{"formula": "high-temperature clinoenstatite (magnesium metasilicate)", "sg": "No. 15", "case": "[100] axis strained uniaxially by -0.5%", "xc": "PET-OMAD-S (machine-learned potential)", "energy difference ΔE with respect to the unstrained lattice [meV atom⁻¹]": 0.105, "applied uniaxial stress (σ > 0 for tension) [GPa]": -0.622}
{"formula": "alpha-quartz silica", "xc": "r2SCAN meta-GGA", "single-crystal elastic constant C33 [GPa]": 106.5, "single-crystal elastic constant C44 [GPa]": 58.86, "VRH Poisson's ratio": 0.084, "longitudinal sound speed in the polycrystalline material [km/s]": 6.048, "vt (polycrystal) [km/s]": 4.077, "θD^el [K]": 569.1, "experimental value": "C33 105.98 GPa (α-quartz), C44 58.18 GPa (α-quartz, single crystal, 293 K, ultrasonic), Poisson's ratio 0.08 (quartz), longitudinal speed of sound 6.05 km/s (quartz), transverse speed of sound 4.09 km/s (295 K, Voigt-Reuss-Hill average of measured elastic constants), Debye temperature 572 K (alpha-quartz, single crystal, 298 K, from elastic constants)"}
{"formula": "LaRu3Si2", "sg": "P6/mmm", "case": "started as P63/m", "xc": "DFT-LDA", "calculated energy gap [eV]": 0.00, "experimental value": "LaRu3Si2 (phase not stated): band gap 0 eV (a metal, no gap)"}
{"formula": "orthorhombic Sc2YInN4", "sg": "No. 25", "xc": "PET-OMAD-S (machine-learned potential)", "V/N [Å^3/atom]": 14.4}
{"formula": "cubic Hg2GaK", "sg": "No. 216", "xc": "PET-MAD-S 1.6 (machine-learned potential)", "frequency of the lowest Γ-point optical mode (negative values denote imaginary frequencies) [cm^-1]": 49.62}
{"formula": "WMoSe3Te", "sg": "P3m1", "case": "-2.4% uniaxial strain along [0001], other dimensions held", "xc": "DFT-LDA", "calculated minimum vertical band gap [eV]": 1.282}
{"formula": "tetragonal VLaNaO4", "sg": "No. 107", "case": "collinear AFM, moments changing sign from one (001) plane to the next", "xc": "DFT (PBE)", "net spin moment [μB/atom]": 0.00}
{"formula": "tetragonal ordered PbZr0.5Ti0.5O3", "sg": "No. 123", "case": "initialized in the P4/mmm phase", "xc": "AM05", "remark": "doubtful: it includes the strain energy of another functional's geometry", "formation energy per atom [eV/atom]": -2.51}